Simulation summary

| Crystal | Space group | Case | Method | Remark | Result | experiment |
|---|---|---|---|---|---|---|
| CaLiGa$_{3}$ | I$\bar{4}$m2, No. 119 | - | r²SCAN+SOC | - | density of states N(E) averaged over approximately E$_{F}$ ± 0.2 eV 0.327 states/eV per atom | - |
| Fe$_{2}$In | P$\bar{3}$m1, No. 164 | - | LDA+SOC | - | density of states N(E) averaged over approximately E$_{F}$ ± 0.2 eV 0.609 states/eV per atom; largest local spin magnetic moment μ$_{spin}$ 2.315 μ_B; maximum absolute local orbital moment 0.065 μ_B | - |
| CrP$_{2}$Se$_{6}$ | R3, No. 146 | under biaxial strain of +1.5% in the (0001) plane | r²SCAN+rVV10 | - | density of states N(E) averaged over approximately E$_{F}$ ± 0.2 eV 0.488 states/eV per atom; near-E$_{F}$ spin polarization 89.84 %; largest local spin magnetic moment μ$_{spin}$ 2.939 μ_B; E$_{strain}$ 2.976 meV per atom; average in-plane normal stress (+ tensile, − compressive) 1.273 GPa | - |
| Mn$_{2}$Fe$_{5}$Zn | I4/mmm, No. 139 | - | HSE12 | doubtful: it relaxed to a cell whose proportions differ from the given one's by over 8% | density of states N(E) averaged over approximately E$_{F}$ ± 0.2 eV 0.402 states/eV per atom; near-E$_{F}$ spin polarization -40.50 %; largest local spin magnetic moment μ$_{spin}$ 4.118 μ_B | - |
| NiAg$_{3}$Cu$_{4}$ | P2/m, No. 10 | - | PBEsol | - | density of states N(E) averaged over approximately E$_{F}$ ± 0.2 eV 0.404 states/eV per atom; VRH shear modulus G 49.30 GPa; VRH Young's modulus 133.4 GPa; polycrystalline Poisson's ratio ν (Hill average) 0.353; longitudinal acoustic velocity (polycrystalline average) 4.664 km s⁻¹; transverse sound velocity v$_{t}$ of the polycrystalline aggregate 2.223 km s⁻¹ | - |
| RhCo2Cu2Al | Imm2 | - | HSEsol | - | density of states N(E) averaged over approximately E$_{F}$ ± 0.2 eV 0.260 states/eV per atom; near-E$_{F}$ spin polarization -12.11 %; largest local spin magnetic moment μ$_{spin}$ 2.168 μ_B | - |
| Nb$_{2}$MoRu | Fm$\bar{3}$m, No. 225 | - | r2SCAN | - | density of states N(E) averaged over approximately E$_{F}$ ± 0.2 eV 0.454 states/eV per atom; VRH shear modulus G 108.7 GPa; VRH Young's modulus 283.4 GPa; C11 453.5 GPa; C12 133.5 GPa; C44 83.56 GPa | - |
| AgZn$_{5}$ | Cmmm, No. 65 | - | LDA | - | density of states N(E) averaged over approximately E$_{F}$ ± 0.2 eV 0.247 states/eV per atom; VRH shear modulus G 28.54 GPa; VRH Young's modulus 79.47 GPa; relative energy E$_{rel}$ (reference: P$\bar{6}$2m structure) 56.10 meV per atom; polycrystalline Poisson's ratio ν (Hill average) 0.392; longitudinal acoustic velocity (polycrystalline average) 4.229 km s⁻¹ | - |
| beta-MnO$_{2}$ | P4$_{2}$/mnm, No. 136 | under biaxial strain of +1.5% in the (001) plane | PBEsol | - | density of states N(E) averaged over approximately E$_{F}$ ± 0.2 eV 0.257 states/eV per atom; largest local spin magnetic moment μ$_{spin}$ 2.140 μ_B; E$_{strain}$ 5.489 meV per atom; average in-plane normal stress (+ tensile, − compressive) 6.371 GPa | unstrained MnO2 (P42/mnm): ordered moment = 2.34 μB (for Mn) |
| MnP-type PdSn | - | uniaxial strain ∥ [100]: +1.5%, transverse dimensions constant | r2SCAN | - | density of states N(E) averaged over approximately E$_{F}$ ± 0.2 eV 0.235 states/eV per atom; E$_{strain}$ 2.100 meV per atom; axial stress under uniaxial loading (tensile positive) 2.251 GPa | - |
| Sc$_{2}$InSe | R$\bar{3}$m, No. 166 | uniaxial [11$\bar{2}$0] strain of +3% | r2SCAN | - | density of states N(E) averaged over approximately E$_{F}$ ± 0.2 eV 0.523 states/eV per atom; average electron speed at the Fermi level 4.074 10⁵ m/s; E$_{strain}$ 4.071 meV per atom; axial stress under uniaxial loading (tensile positive) 1.931 GPa | - |
| ordered Zr$_{2}$CTe$_{0.5}$Se$_{0.5}$ | P$\bar{6}$m2, No. 187 | - | r²SCAN+rVV10 | - | density of states N(E) averaged over approximately E$_{F}$ ± 0.2 eV 0.209 states/eV per atom | - |
| AsSb2Te4 | R-3m | - | TM | - | density of states N(E) averaged over approximately E$_{F}$ ± 0.2 eV 0.525 states/eV per atom | - |
| Ni$_{4}$Ru$_{3}$Al | Pmmm, No. 47 | - | LAK | - | density of states N(E) averaged over approximately E$_{F}$ ± 0.2 eV 1.105 states/eV per atom | - |
| ordered Ge$_{1.5}$Si$_{0.5}$C | Cm, No. 8 | external pressure of 5 GPa | r2SCAN | - | density of states N(E) averaged over approximately E$_{F}$ ± 0.2 eV 0.060 states/eV per atom | - |
| Ti | P6/mmm | +1% uniaxial strain along [0001], other dimensions held | WC | doubtful: the average over energy may be far from the value at the Fermi level itself, and can even change the other way | density of states N(E) averaged over approximately E$_{F}$ ± 0.2 eV 1.024 states/eV per atom | - |